DFT results

crystal  symmetry  system  functional  remark  result  expt.
gas-phase reaction ZnCl2(C2H4) → ZnCl2 + C2H4  -  -  a collision-limit estimate on r2SCAN-D4//PBE0-D3(BJ)  not checked against measurements; a ligand is only loosely held; at the collision or kT/h limit  log10 k∞ (s⁻¹), upper bound, 400 °C 13.1  -
formation of Rh(SiH3)(CO)4 from RhH(CO)4 and SiH2 via gas-phase insertion  -  -  transition-state theory with Eckart tunneling on CCSD(T)//ωB97X-D3(BJ)  the same calculation in ωB97M-V missed its lab check on rates; a lower saddle may exist; overstated, as the saddle lies below the reactants; may be far slower at low pressure; its basis overbinds saddles with such heavy atoms, so the barrier is probably too low  base-10 logarithm of the limiting high-pressure rate constant k∞ in cm³ molecule⁻¹ s⁻¹ at 100 °C -9.4; base-10 logarithm of the limiting high-pressure rate constant k∞ in cm³ molecule⁻¹ s⁻¹ at 200 °C -9.6; base-10 logarithm of the limiting high-pressure rate constant k∞ in cm³ molecule⁻¹ s⁻¹ at 300 °C -9.9; base-10 logarithm of the limiting high-pressure rate constant k∞ in cm³ molecule⁻¹ s⁻¹ at 400 °C -10.3  -
Ge-doped monoclinic ZrO2 (P21/c) with 6.25% of cation sites substituted  -  clamped to the polar phase's (001) plane at 0% biaxial strain, in its own lowest orientation, one quasi-random Zr30Ge2O64 cell  HSE06 on r2SCAN+rVV10 geometries  not checked against measurements  relative energy (polar Pca2_1 film = 0) -29.1 meV per formula unit  -
InGaZnO4 quenched into the amorphous state at 270 K ps⁻¹  -  Zn atom (bonded to 4 O; to 5 O without the defect; 2.47 Å from the defect) at interstitial H (charge -1; as a hydroxyl; nearest metals Zn at 2.5 Å, In at 2.5 Å, In at 2.7 Å, Zn at 2.7 Å and Zn at 2.8 Å)  LAK on r2SCAN geometries  such values missed their lab check; a learned potential made the glass; the structure isn't a minimum in HSE06; it may ionize in a larger cell; metals trap two of the electrons, and in HSE06 such forms are almost never as stable as charge +1; includes a lasting rearrangement of the glass  ⁶⁷Zn quadrupolar coupling constant C_Q -17.4 MHz  -
silicon (Si)  #227  Si recoil, bonded to 4 Si, 144-atom cell at 0 K, kicked along [0.03 -1 0.37], 43° from pointing at a bonded neighbour, on a line that passes 1.2 Å from the Si atom 4.3 Å ahead, one trajectory after a recoil of 15.7 eV  r2SCAN molecular dynamics  -  time at which the potential energy reaches its maximum 93.6 fs; displacement of the primary knock-on atom from its lattice site at maximum potential energy 2.72 Å; minimum Si–Si distance reached in the cell 1.83 Å  -
sublimation Cu2(C14H25N2O)2(s) → Cu2(C14H25N2O)2(g) (C14H25N2O has SMILES COC(=NC1CCCCC1)[N-]C1CCCCC1)  -  molecular crystal, space group P21/c, 2 formula units per primitive cell  rev-vdW-DF2  this method missed its lab check on differences between like compounds  ZPE correction to the sublimation energy -4.3 kJ/mol  -
junction of two bcc W(110) electrodes separated by Cl at 7 atoms per nm²  -  listed from the bottom up, close-packed rows parallel  PBEsol + Landauer transport  the same calculation in r2SCAN missed its lab check on sharp joins of pure metals; an idealized interface; a lower structure may exist  RA product 1.40 fΩ m²; mean electron reflection probability 55.6 %; Landauer conductance divided by cross-sectional area 0.3957 ×10¹⁵ S/m²  -
α-PbO2-type TiO2 with 1 Mg for Ti and 1 O vacancy in 12 formula units  -  lowest arrangement found, stress-free, space group P1  r2SCAN+rVV10  not checked against measurements; the α-PbO2-type cell's phonons weren't tested  smallest unit-cell parameter 4.528 Å; intermediate lattice parameter 4.918 Å; largest of the lattice constants a, b and c 5.510 Å; cell volume per formula unit 30.67 Å^3; max. displacement from ideal site 0.30 Å  -
aqueous cleavage of the Ti-O bond of Ti(OH)3-OSi(OH)3 (a cluster model of a silicate of Ti) by water  -  3 further explicit waters, in pure water, hydrolysis  LC-ωPBE-D3(BJ)/SMD//B3LYP-D4  this method missed its lab check; the metal has fewer neighbors than in many solids, so may react far more easily than its film; the metal may hold too few waters; ωB97M-V's barriers on metals are below measured ones; forms with a further bridge, which can be much lower, were left out  Gibbs free energy barrier at 25 °C (largest rise from the reactants or any preceding minimum) 32.6 kJ/mol; log10(k_Eyring/s⁻¹) per bond at 25 °C in pure water 7.1  -
Ru(0001)-(2×2) with 0.25 ML of O in hcp sites  -  C atom (bonded to 3 H and N; one of 8 alike) of intact adsorbed Ti(NMe2)4, coverage 0.99 per nm²  r2SCAN+rVV10  -  d(C–H) 1.10 Å; d(C–N) 1.44 Å; perpendicular height above the outermost heavy atom of the adsorbate-free substrate 1.9 Å  -
alpha-quartz silica  #154  N-Cu pair (N_O–Cu_i), charge +2, spin 1, about C1 symmetry, nucleus: O with 2 Si at 1.64 to 1.66 Å, 2.52 Å from the atom with the most spin  r2SCAN on HSE06 geometries  -  oxygen-17 quadrupole coupling constant (QCC) -4.25 MHz; spin-up minus spin-down electron count in the atom's Voronoi cell 0.066 electrons  -
gas-phase reaction ZnHI → Zn + HI  -  -  r2SCAN-D4//PBE0-D3(BJ)  not checked against measurements  reaction enthalpy ΔHr at T = 298 K 149.3 kJ/mol  -
electron-induced dipolar dissociation of gaseous WHF into F⁻ and WH⁺  -  -  CCSD(T)//ωB97X-D3(BJ)  not checked against measurements  reaction threshold energy from thermochemistry at 0 K 10.23 eV  -
vanadium disilicide (VSi2)  #180  (11-20) slab, outer planes as cut: VSi2/V2Si2/Si2/VSi2 at depths of 0.0/1.1/1.2/2.3 Å  r2SCAN+rVV10//rev-vdW-DF2  not checked against measurements  vacuum work function 4.49 eV  VSi2 (P6222): work function = 3.2 eV (298 K)
clean In0.25Ga0.75N(10-10)  -  reaction NH3(g) → NH2* + H* (dissociative adsorption; NH2 goes to the Ga atom and H to the N atom) at two bonded surface atoms (bare Ga and bare N), 1.39 nm² cell  r2SCAN+rVV10  one random arrangement of the alloy  TS distance between the N and Ga atoms that become bonded 1.98 Å; TS distance between the H and N atoms that become bonded 1.39 Å; TS bond length of the N–H bond that is cleaved 1.27 Å; lower bound on ν_imag at the transition state 1381 cm⁻¹  -
gaseous WO2(OMe)2  -  name: dimethoxodioxotungsten  ωB97X-D3(BJ)  -  zero-point vibrational energy (ZPVE) 2.470 eV  -
solid Cd(C11H22N2PSSe)2 (C11H22N2PSSe has SMILES CC(C)P(=S)(N=C([Se-])N1CCCC1)C(C)C)  -  molecular crystal, space group P-1, 2 formula units per primitive cell, an ordered model of a disordered crystal  PBE0-D4//rev-vdW-DF2  the same calculation in rev-vdW-DF2 missed its lab check on differences between like compounds  electronic sublimation energy (no vibrational corrections) 205.0 kJ/mol; heat of sublimation at 298 K (approximated as static energy − 2RT) 200.0 kJ/mol; dispersion component (D4) of the static energy of sublimation 219.9 kJ/mol  -
thiophene adsorbed on bare Rh(111)  -  coverage 1.01 per nm², intact  rev-vdW-DF2  at best metastable, as a reacted form is lower in r2SCAN+rVV10  length of the shortest adsorbate-to-surface S-Rh bond 2.28 Å  -
Al3Lu  #221  Al interstitial  r2SCAN + dilute-defect thermodynamics  not checked against measurements  effective energy of formation of the defect at low temperature, stoichiometric crystal 2.10 eV  -
the gas-phase dissociation AlMe2(NMe2) → AlMe2 + NMe2  -  -  CCSD(T)//ωB97X-D3(BJ)  not checked against measurements  bond cleavage energy at 0 K 4.15 eV  -
gas-phase dissociative ionization e⁻ + SnMe3 → SnMe2 + CH3⁺ + 2 e⁻  -  -  ωB97M-V//ωB97X-D3(BJ)  not checked against measurements  reaction threshold energy from thermochemistry at 0 K 11.40 eV  -
180° domain wall on (010) in ferroelectric orthorhombic Pca2_1 Hf0.5Zr0.5O2 with Be substituted for Hf at the wall  -  with the tetragonal pattern reversed and the polar layers in register, which is locally Pbca, cations ordered in planes that alternate along c, charge -2, defect at (0, 0, 0) of the non-polar parent's cell, one defect per 53 Å² of wall  r2SCAN+rVV10  -  shortest Be bond length at the most stable site at the domain wall 1.56 Å; Bader partial charge of the beryllium atom at its most favorable site at the domain wall 1.76 e; min. Be bond length (preferred domain) 1.55 Å; net atomic charge of Be from Bader analysis, preferred domain 1.76 e  -
gas-phase reaction Mo(N(CH3)2)4 + SiH3NHSiH3 → Mo(N(SiH3)2)(N(CH3)2)3 + HN(CH3)2  -  second reactant: a molecular model of an imide bridge; surface modeled: silicon nitride  PW6B95-D3(BJ)//ωB97X-D3(BJ)  not checked against measurements  activation enthalpy at 298 K relative to the separated reactants on the singlet surface 31.3 kJ/mol  -
rock-salt lutetium bismuthide  -  -  DFT-r2SCAN  without dispersion, so weakly bound layers or chains may lie too far apart  lattice parameter a 6.201 Å  a = 6.16 Å